Computed values

With HSE06, we obtain for ordered GaP0.5As0.5 (space group P2_1/m) a calculated band gap of 1.07 eV. In experiments on GaP0.5As0.5 (alloy, F-43m), the band gap is 2.05 eV.
With HSE06, we obtain for the (11-20) face of radium tungsten fluoride (RaWF6) (space group R-3m) (d_slab = 11.4 Å) (remark: doubtful: the result may owe much to the strain of another method's geometry) a calculated band gap of 0.53 eV.
With rMS-RPBEl, we obtain for SnGe3Se3Te (space group Cm) (remark: doubtful: the cells may differ in a second way, such as a distortion that only some of them made, so their differences needn't come from the stated change) a calculated band gap of 0.24 eV.
Calculations on the (11-20) face of Hf4C2AsSe (space group P-6m2) (d_slab = 6.8 Å) with HSE06 yield a calculated band gap of 0.00 eV.
With HSE12s, we obtain for intermetallic Y3ZnGa2 (space group P4/mmm) a calculated band gap of 0.00 eV.
Calculations on the (010) face of lithium barium thorium sulfide (Li2Ba2ThS5) (space group C2/m) (d_slab = 8.4 Å) with HSEsol yield a calculated band gap of 3.07 eV.
With HISS, we obtain for intermetallic Mg2HfPb (space group P4/mmm) a calculated band gap of 0.00 eV.
With r2SCAN+D3(BJ), we obtain for a sheet of InGaTe2 (space group P-3m1) (3 layers) a calculated band gap of 0.93 eV.
Calculations on the (110) face of strontium gold bismuth selenide (SrAuBiSe3) (space group P2_1/m) (d_slab = 10.8 Å) with HSE06 yield a calculated band gap of 1.11 eV.
Calculations on the (100) surface of ScAlGe (space group P4/nmm) (15.4 Å film) with HISS yield a calculated band gap of 0.00 eV.
With PBEsol, we obtain for the (010) face of titanium vanadium oxide (TiVO3) (space group P2_1/m) (d_slab = 10.1 Å) (remark: doubtful: the cell isn't fully relaxed) a calculated band gap of 0.00 eV.
With HSE06, we obtain for the (10-10) surface of Pd7Cu4Ga (space group P-3m1) (3.7 Å film) a calculated band gap of 0.00 eV.
With HSE06, we obtain for the (001) face of strontium yttrium fluoride (SrY2F8) (space group C2) (d_slab = 15.4 Å) a calculated band gap of 8.39 eV.
With HSE06, we obtain for the (001) surface of Cs4PtO4 (space group I4/m) (8.8 Å film) a calculated band gap of 1.11 eV.
Calculations on a 2D sheet of CdGeBr4 (space group C2/m) (1 layer thick) with HSE12s yield a calculated band gap of 3.64 eV.
Calculations on a 2D sheet of gold thallium bromide (AuTlBr4) (space group C2/m) (layer count 3) with HSE06 yield a calculated band gap of 1.57 eV.
Calculations on MgHg4S3Se2 (space group F222) with revPBE0 yield a calculated band gap of 1.41 eV.
With BEEF-vdW, we obtain for the (110) face of intermetallic YSc2Al (space group P4mm) (d_slab = 7.0 Å) a calculated band gap of 0.00 eV.
With r2SCAN, we obtain for the (10-10) face of intermetallic Zr6GaBi2 (space group P-62m) (d_slab = 19.9 Å) a calculated band gap of 0.00 eV.
Calculations on neodymium iridium silicide (NdIrSi3) (space group I4mm) with HISS yield a calculated band gap of 0.00 eV.
Calculations on a 2D sheet of silicon telluride (space group P-31m) (layer count 2) with rVV10 yield a calculated band gap of 0.00 eV. Experiment gives bulk Si2Te3 (hexagonal, P-31c) a band gap of 1.89 eV.
Calculations on the (11-20) face of rubidium thallium zinc antimonide (RbTlZn2Sb2) (space group P-3m1) (d_slab = 4.5 Å) with LDA yield a calculated band gap of 1.09 eV.
With WC, we obtain for α-boron a calculated band gap of 1.52 eV. In the lab, B (phase not stated) shows a band gap of 1.55 eV (298 K).
Calculations on the (101) face of ordered PbS0.5Se0.5 (space group P4/nmm) (d_slab = 12.3 Å) with TASK yield a calculated band gap of 1.66 eV. When bulk PbS0.5Se0.5 (alloy, Fm-3m) is measured, the band gap is 0.33 eV (300 K).
Calculations on Sr2Ag2ZrS5 (space group C2/m) with BLYP yield a calculated band gap of 0.39 eV.
Calculations on 6R-CaSi2 (space group R-3m) with HSE06 yield a calculated band gap of 0.00 eV. Experiment gives it a band gap of 0 eV (6-layer polytype, metallic, no gap).
With BEEF-vdW, we obtain for the (11-20) face of intermetallic Co5Pd3 (space group P3m1) (d_slab = 6.5 Å) a calculated band gap of 0.00 eV.
With r2SCAN, we obtain for Ir4Mg3Si (space group Fmmm) a calculated band gap of 0.00 eV.
Calculations on the (110) face of intermetallic Ti5Pd (space group P4/mmm) (d_slab = 6.1 Å) with HSE06 yield a calculated band gap of 0.00 eV.
With PBEsol, we obtain for the (001) face of intermetallic Cu2In (space group Cmcm) (d_slab = 6.4 Å) a calculated band gap of 0.00 eV.
Calculations on the (10-11) surface of MgBe2P2 (space group P-3m1) (14.0 Å film) with HSEsol yield a calculated band gap of 1.54 eV.
With BLYP+D3, we obtain for sodium magnesium aluminum selenide (NaMg2AlSe4) (space group I-42m) a calculated band gap of 2.75 eV.